DFT results

AM05 run on In₂AlN₃ (P3m1) finished: directional harmonic mean hole mass ⟨1/mh*⟩⁻¹ = 0.220 m_0
PBEsol run on Ca₂SrIrO₆ (Fm3̄m) finished: mass per unit volume = 5.179 g/cc, average nearest-neighbor distance = 2.152 Å, cell length a = 8.363 Å, average Ca-site bond length (12 nearest neighbors) = 2.963 Å
HSE06@PBE run on HfGe₃O₈ (Cmmm) finished: calculated VBM–CBM gap = 3.75 eV
MACE-MPA-0 (machine-learned potential) run on Sc₂SiO₅ (Cmc2₁) (remark: without LO-TO splitting) finished: highest phonon wavenumber at q = 0 (without LO–TO splitting) = 793 1/cm
PET-OMAD-S (machine-learned potential) run on Mg₂YSbO₂ (I4/mmm), 4 GPa finished: average volume per atom = 15.6 Å³/atom
PBE run on HfNbGe2O8 (P-4m2) finished: cell length a = 3.489 Å, unit-cell edge length c = 10.78 Å, mass per unit volume = 6.894 g/cc, average nearest-neighbor distance = 1.955 Å, minimum first-shell distance around Hf = 1.996 Å, longest Hf bond length in the first coordination shell = 1.996 Å
PET-OMat-S (machine-learned potential) run on PbMgSSe (R3m) finished: average volume per atom = 28.3 Å³/atom
PBEsol run on Ba₂LaTaO₆ (C2/m), (001) plane strained biaxially by +2%, remaining dimensions unchanged finished: calculated VBM–CBM gap = 3.52 eV
PBEsol run on YGa6 (Pm-3m) finished: average volume per atom = 28.5 Å³/atom; vs experiment: YGa6 (P4/nbm): volume = 19.07 Å³/atom (diffraction)
PBE run on W₂MoO₉ (Cmmm), (100) biaxial strain, ε = -0.8% (remark: doubtful: the gap is so narrow that the bands may be inverted) finished: average electron effective mass = 0.23 m_0
PET-OMat-S (machine-learned potential) run on AgPbAlAs₂ (Pmmm) finished: ΔEf = 0.17 eV per atom
SCAN run on SnWO₅ (I4mm), same cell size and shape as TiWO₅ (remark: doubtful) finished: directional harmonic mean hole mass ⟨1/mh*⟩⁻¹ = 1.402 m_0
MACE-MPA-0 (machine-learned potential) run on L10 PtPd, (001) biaxial strain, ε = -0.5% (remark: without LO-TO splitting) finished: highest phonon wavenumber at q = 0 (without LO–TO splitting) = 190 1/cm
PBE run on Ni₄Ge₈Si (I4₁/a) finished: maximum local spin moment = 0.000 Bohr magnetons
GFN1-xTB (tight binding) run on InGa5P6 (R3) (remark: without LO-TO splitting) finished: highest phonon wavenumber at q = 0 (without LO–TO splitting) = 347 1/cm
PBE run on TiSiO₄ (Cmmm) (remark: doubtful: it includes the strain energy of another functional's geometry) finished: ΔEf = -2.74 eV per atom
SevenNet-0 (machine-learned potential) run on ordered W₀.₅Mo₀.₅N (P3m1) finished: ΔEf = -0.37 eV per atom
PBEsol run on NbAs2O6 (Pbca) finished: mass per unit volume = 4.703 g/cc, average nearest-neighbor distance = 1.835 Å, cell length a = 5.111 Å, lattice parameter b = 5.775 Å, unit-cell edge length c = 16.21 Å, average As-site bond length (7 nearest neighbors) = 2.374 Å
PBEsol run on TaSi₄C₅ (R3m) finished: ΔEf = -0.10 eV per atom
PBEsol run on BaAg₂TiSe₄ (I222) finished: longest Se bond length in the first coordination shell = 2.532 Å
MACE-MPA-0 (machine-learned potential) run on GaAl₂Sb₃ (I4̄m2) (remark: without LO-TO splitting) finished: highest phonon wavenumber at q = 0 (without LO–TO splitting) = 292 1/cm
PBE run on IrPdSi₂ (Pmm2) finished: ΔEf = -0.51 eV per atom
MACE-MPA-0 (machine-learned potential) run on LaAl₂C (P6₂22) finished: average volume per atom = 17.2 Å³/atom
PET-MAD-S 1.6 (machine-learned potential) run on CSi₇ (I4̄2m) finished: elastic constant C44 = 89.40 GPa, Hill-averaged Poisson ratio = 0.225, Vickers hardness HV from an empirical formula = 10.90 GPa, longitudinal wave velocity of the polycrystalline aggregate = 8.973 km s⁻¹, transverse acoustic velocity vT in polycrystalline form = 5.344 km s⁻¹, Debye temperature (elastic) = 683.3 K
optB88-vdW run on GeO (P4/nmm) finished: average volume per atom = 15.2 Å³/atom
SevenNet-l3i5 (machine-learned potential) run on ordered Ba₀.₅Sr₀.₅RuO₃ (Amm2), uniaxial [100] strain of +1.6% finished: average volume per atom = 13.2 Å³/atom
WC run on fcc ErH₂ (remark: doubtful: the run may have ended in a false, metastable or unconverged electronic or spin state) finished: magnetic moment per atom = 0.82 μ_B/atom
LDA+SOC run on Li2ZrTeO6 (R3), -0.8% biaxial strain in the (0001) plane (remark: doubtful) finished: directional harmonic mean hole mass ⟨1/mh*⟩⁻¹ = 2.458 m_0
LDA run on rock-salt ZrC (Fm-3m) finished: average volume per atom = 12.5 Å³/atom; vs experiment: volume = 12.98 Å³/atom (298 K, diffraction)
PBE run on InGaAlN₃ (Cm) finished: average volume per atom = 12.7 Å³/atom
LDA run on Li₃Pt (Fm3̄m) finished: calculated VBM–CBM gap = 0.00 eV
r2SCAN run on Ni (Fm-3m) finished: density of states within about 0.2 eV of the Fermi energy = 1.213 states/eV per atom, average electron speed at the Fermi level = 3.599 10⁵ m/s, spin polarization ratio near the Fermi energy = -76.83 %, maximum local spin moment = 0.845 Bohr magnetons; vs experiment: ordered moment = 0.62 μB (for Ni, neutron scattering)